Calculated properties

1. TiAl (P-6m2), -3% biaxial strain in the (0001) plane, other dimensions held: DFT-PBE DOS near E_F (about ±0.2 eV) 1.115 states/eV per atom, average v_F 3.147 10⁵ m/s, strain-induced change in total energy 23.02 meV/atom, mean in-plane stress (negative in compression) -8.129 GPa
2. stannite-type copper zinc tin sulfide, [001] axis strained uniaxially by -0.8%: DFT (r2SCAN) strain averaged over the two transverse directions 0.300 %
3. gallium(III) phosphide (Pa-3), fixed GaAs cell: PBEsol+D3(BJ) calculated E_gap 0.00 eV [experiment: unstrained GaP (cubic, F-43m): band gap = 2.26 eV (300 K)]
4. hafnium disulphide, 2D sheet: hybrid DFT (HSE06) VBM depth below vacuum 6.89 eV
5. LuTaS₂Se₂, 2D sheet, isotropic in-plane strain of -0.5%: DFT-PBEsol (remark: doubtful) vacuum work function 5.69 eV
6. face-centered cubic iridium: MEAM (force field) mean atomic volume 14.2 Å^3/atom [experiment: volume = 14.15 Å³/atom (diffraction)]
7. FeZnAsCl (Cm), -1.2% (001) biaxial strain: PBE+D3(BJ) net spin moment 0.00 μB/atom
8. ordered Zr₀.₅Hf₀.₅O₂ (P2₁/m), at 6 GPa: MACE-MPA-0 (machine-learned potential) mean atomic volume 11.2 Å^3/atom
9. TiW (Cmmm): WC DOS near E_F (about ±0.2 eV) 1.359 states/eV per atom, average v_F 4.168 10⁵ m/s
10. Mg₂HfGeO₆ (R3): DFT-PBEsol mean atomic volume 10.5 Å^3/atom
11. NaMgAs (P4/nmm), -2.4% biaxial strain in the (001) plane: PBE+D3(BJ) calculated E_gap 1.19 eV
12. Sn₂GeSiO₈ (Pm), +1.5% (001) biaxial strain: DFT-PBEsol unit cell dimension a 4.572 angstrom, unit-cell parameter b 3.061 angstrom, c-axis lattice parameter 9.008 angstrom, theoretical density 6.141 g/cm³, mean NN distance 1.905 angstrom, shortest Si nearest-neighbour distance 1.754 angstrom